Calculated properties

C4H4TlI3N2 (P-1), -1.5% uniaxial strain along [010] / r2SCAN+D3(BJ) / volume per atom 20.6 Å³/atom
Pd2Cd (C2/m) / optB86b-vdW (remark: doubtful: it includes the strain energy of another functional's geometry) / enthalpy of formation -0.31 eV/atom
NiCoFe2Pt (No. 99) / PET-OMat-S (machine-learned potential) / volume per atom 12.3 Å³/atom
YGaIn2N4 (No. 38) / DFT-PBEsol / minimum optical phonon frequency ω_min at the Γ point (imaginary modes negative) 75.82 cm⁻¹
TiZrThO6 (No. 8), uniaxial strain ε = -1.6% along [100] / DFT-PBEsol / volume per atom 13.5 Å³/atom
Al7N2P5 (No. 119) / DFT-r2SCAN (remark: doubtful) / hole effective mass m_h* harmonically averaged over directions 0.408 m0
CaBePH (P3m1) / HSEsol / theoretical band gap E_g 1.66 eV
ordered In0.75Ga0.25Te0.25Se0.5S0.25 (No. 8), Cm-ordered, unlike-pair fraction 0% / rev-vdW-DF2 / volume per atom 29.8 Å³/atom
CrV6Ge (No. 200) / MACE-MPA-0 (machine-learned potential) / bulk modulus 144 GPa
VHf3S7Se (P3m1) / rVV10 / magnetic moment 0.09 Bohr magnetons per atom
VAg3S3Te (No. 160) / DFT-PBEsol / volume per atom 26.0 Å³/atom
Bi4Pb3 (No. 215), at a pressure of 2 GPa / DFT-r2SCAN / theoretical band gap E_g 0.00 eV
rock-salt burnt lime / TM / volume per atom 13.9 Å³/atom [lab value: volume = 13.91 Å³/atom (diffraction)]
famatinite-type In3GaAs4 (I-42m), +3% uniaxial strain along [001] / DFT (LDA) / strain energy 4.084 meV atom⁻¹ / tension-positive uniaxial stress 1.810 GPa
Ca4Ag3Ge (R-3m) / MS0 / DOS within ~0.2 eV of E_F 0.419 states/eV per atom
Pt4Zn3Al (I4/mmm) / DFT-HSE06 / bulk modulus 191 GPa